Simulation summary

* Al5InGa2P6As2 (P1), point defect Cu_{i}^0, 32-atom supercell, referenced to the pure elements: PET-OMat-S (machine-learned potential) E_form 1.44 eV
* SnPtS2Se2 (P2/m), ultrathin sheet, 3 ML: r2SCAN+D3(BJ) energy of cleavage 0.35 J m⁻²
* Heusler TiCo2Mn (Fm-3m), (110) surface, 6.2 Å film: MACE-MPA-0 (machine-learned potential) E_surf 2.01 J m⁻²
* alumotantite (aluminium tantalate), point defect V_{O}^0 (next to 1 Al and 2 Ta), 48-atom supercell, referenced to the pure elements: PBE (remark: doubtful: it includes the strain energy of another functional's geometry) E_form 6.37 eV
* elemental antimony, film with its surfaces parallel to the (0001) planes, ~15 Å thick, outermost Sb replaced by Sn: LDA (remark: doubtful) DOS near EF (about ±0.2 eV) 0.638 states/eV per atom
* elpasolite-type Cs2AgInF6, point defect O_{F}, 16.7% O doping: LDA total magnetization of the cell 0.913 μB, highest spin magnetic moment among all atomic sites 0.353 μB
* titanium monosilicide (P63/mmc), (10-10) slab, film thickness 5.9 Å: PBEsol E_surf 1.49 J m⁻²
* hcp metallic lithium: revTPSS DOS near EF (about ±0.4 eV) 0.431 states/eV per atom
* L10 FePt (P4/mmm), (101) surface, 6.5 Å film: PBEsol net spin moment 1.68 μ_B/atom
* antiperovskite Ca3PbO: PBEsol volume 22.2 Å3/atom; vs measured: volume = 22.77 Å³/atom (diffraction)
* LuThAl6 (P-6m2): r2SCAN ΔHf -0.42 eV/atom
* O3-sodium cobalt oxide (R-3m), (11-20) slab, film thickness 7.2 Å: r2SCAN+rVV10 ionization potential (IP) 3.67 eV
* TiMo2TaS8 (Pmm2), point defect As_{S} (next to 1 Mo and 2 Ti), substitution level 1/32: r2SCAN+D3(BJ) substitution energy 2.20 eV
* HgZnSSe (P3m1), (11-20) surface, 8.1 Å film: r2SCAN ionization potential (IP) 6.09 eV
* LaFe2P2 (I4/mmm): PBEsol lattice parameter a 3.785 Å, lattice parameter c 10.67 Å, density ρ 6.791 g/cc, mean nearest-neighbour (NN) spacing 2.367 Å, minimum interatomic distance 2.181 Å; vs measured: a = 3.838, c = 11.006 Å (295 K)
* SnGe4Si7 (Cm), P substituting for Si (site 2 of 7), 3.57% P: r2SCAN lattice parameter a 20.52 Å, unit-cell parameter b 3.956 Å, lattice parameter c 6.893 Å, average distance from the dopant site to its 4 nearest neighbors 2.389 Å, lattice volume change on a per-atom basis -0.224 %